Computed values

r2SCAN gives YPd2Al3 (P6/mmm) a density of states within about 0.2 eV of the Fermi energy of 0.397 states/eV per atom, a Hill-averaged shear modulus G$_H$ of 71.37 GPa, a Young's modulus (Voigt–Reuss–Hill average) of 179.7 GPa, an elastic stiffness coefficient c$_{11}$ of 204.8 GPa, an elastic stiffness coefficient c$_{12}$ of 70.73 GPa and an elastic stiffness coefficient c$_{13}$ of 79.71 GPa.

EAM (force field) predicts that TaCu$_2$Al (P6$_3$/mmc) has a cell volume per atom of 14.9 Å^3/atom.

BEEF-vdW gives Au2SnBi (P3m1) a cell volume per atom of 26.2 Å^3/atom.

r2SCAN predicts that ZrIrCo$_4$ (F$\bar{4}$3m) (uniaxial strain ∥ [001]: +1.5%, transverse dimensions constant) has a density of states within about 0.2 eV of the Fermi energy of 0.846 states/eV per atom, a DOS spin polarization near E$_F$ of -44.51 %, a maximum local spin moment of 1.883 μB, a m$_L$ (most magnetic element) of 0.070 μB, a ΔE vs. the undeformed cell of 2.991 meV per atom and a uniaxial tensile stress (negative in compression) of 4.540 GPa.

rMS-RPBEl gives FeO (I4/mmm) (on the lattice of FeN) a net magnetization of 0.00 μB per atom.

HSE06 predicts that Rb2TeSeS4 (#1) (-2.4% axial strain in the [001] direction) has a computed VBM–CBM gap of 2.08 eV.

PBEsol+D3(BJ) predicts that C$_4$H$_{12}$CuN$_2$O$_4$ (P2$_1$/c) (pressurized to 1 GPa) has a net magnetization of 0.04 μB per atom.

PBEsol predicts that Ti3NiGe2Si2 (Pmm2) has a density of states within about 0.2 eV of the Fermi energy of 0.571 states/eV per atom.

PBEsol gives Ir$_7$Ni$_2$ (P$\bar{3}$1m) a cell volume per atom of 13.4 Å^3/atom.

HSE06@PBE predicts that rubidium tetrachloroaurate (P2$_1$/c) has a computed VBM–CBM gap of 2.81 eV. When RbAuCl4 (layered ABX4 type, monoclinic, C2/c) is measured, the optical gap is 2.37 eV (powder absorption spectroscopy).

mTASK gives Tl$_6$WO$_{12}$ (R$\bar{3}$) a median optical transition energy of 5.346 eV.

PET-OMat-S (machine-learned potential) gives Sc$_3$PtZn$_2$ (P$\bar{3}$m1) a cell volume per atom of 18.4 Å^3/atom.